Task: estimate the DFT-r2SCAN result for orthorhombic KMnH₃ (Cmcm).
Answer: theoretical bandgap 1.41 eV

Q: What does DFT-PBE give for trigonal RbBaNbO₄ (P-3m1)?
A: The net magnetic moment μ is 0.00 μB per atom.

Task: estimate the r2SCAN linear response, mean field result for hexagonal Lu₆VSb₂ (P-62m) (transition: Curie).
Answer: mean-field Curie temperature from linear-response theory 821 K

Q: What does r2SCAN+rVV10 give for tetragonal TiFe₂BeP (P4/nmm)?
A: The crystal density is 5.71 g cm⁻³, the decomposition energy (negative if stable) is 65 meV per atom, the energy of cohesion is 5.05 eV atom⁻¹ and the density of states at the Fermi energy is 0.52 per eV per atom.

Task: estimate the DFT-PBE result for monoclinic Na₂MnVF₆ (P2₁/c).
Answer: maximum local magnetic moment 4.14 Bohr magnetons, saturation magnetisation μ_0M_s 0.18 T and min(E_non-FM) − E_FM -29 meV per magnetic atom

Q: What does DFT-r2SCAN give for tetragonal SrMn₂SiAs (P4/mmm)?
A: The maximum local magnetic moment is 3.76 Bohr magnetons, the saturation magnetisation μ_0M_s is 0.00 T, the abs((N_↑ − N_↓)/(N_↑ + N_↓)) at E_F is 0.0 % and the min(E_non-FM) − E_FM is -267 meV per magnetic atom.

Q: What does r2SCAN+U give for KNiCoF6 (P42/mmc)?
A: The net magnetic moment μ is 0.00 μB per atom.

Q: What does r2SCAN+rVV10 give for orthorhombic PtS₂ (Pbca)?
A: The mean atomic volume is 20.0 Å3/atom.
Measurements on PtS2 (P-3m1) find a volume of 18.26 Å³/atom (diffraction).

Task: estimate the r2SCAN+rVV10 result for rhombohedral AgIO₃ (R3c).
Answer: crystal density 6.22 g cm⁻³, decomposition energy (negative if stable) 49 meV per atom and energy of cohesion 2.95 eV atom⁻¹
As measured, AgIO3 (orthorhombic, Pca21) has a density of 5.89 g/cm³.

Task: estimate the r2SCAN+U result for double perovskite Ba₂CoWO₆.
Answer: formation energy per atom -2.63 eV atom⁻¹

Task: estimate the DFT-r2SCAN result for cubic Li₇Ir (Fm-3m).
Answer: net magnetic moment μ 0.00 μB per atom

Task: estimate the DFT-r2SCAN result for rhombohedral Ba₃Tm₄O₉ (R32).
Answer: mean atomic volume 16.3 Å3/atom
Experimentally, Ba3Tm4O9 (R3) has a volume of 16.51 Å³/atom (diffraction).